- TlCuZrN₂ [P4̄m2]: PET-OMat-S (machine-learned potential) elastic tensor component C11 134.0 GPa, elastic tensor component C12 93.27 GPa, elastic tensor component C13 25.93 GPa, elastic tensor component C33 66.45 GPa, elastic tensor component C44 -5.45 GPa
- HfPtS₂Se₂ [P2/m]: PBE+D3(BJ) mass density 7.948 g/cm³, ⟨dNN⟩ 2.491 Å, lattice constant a 5.724 Å, unit-cell parameter b 3.649 Å, c-axis length 5.959 Å, conventional unit cell angle β 91.07 deg
- body-centered cubic cobalt: LDA V/N 10.2 A^3/atom [measured: Co (Fm-3m): volume = 11.17 Å³/atom (diffraction)]
- ZrTi₃Si₃Ge [Pm], (001)-plane biaxial strain: -0.8%: GGA-PBE DOS near EF (about ±0.2 eV) 0.310 states/eV per atom, energy difference ΔE with respect to the unstrained lattice 1.660 meV/atom, avg. in-plane stress (+ = tension) -2.050 GPa